DFT results

Cu3Sn (P63/mmc), -1.5% biaxial strain in the (11-20) plane / DFT-LDA / volume 13.4 Å³/atom; vs experimental value: unstrained Cu3Sn (Cmcm): volume = 14.27 Å³/atom (293 K, diffraction)
cooperite (PtS), +1% strain applied along the [100] axis / evGW0@r²SCAN / calculated smallest direct gap 1.465 eV; vs experimental value: PtS (tetragonal, B17, P42/mmc): band gap = 0.64 eV (polycrystal, thermal gap, p-type)
V₃MoCu₄Al₄ (I4mm) / PET-MAD-S 1.6 (machine-learned potential) / volume 13.4 Å³/atom
Cd₆SSe₄Te (P3m1) / vdW-DF-C09 / energy of formation -0.47 eV/atom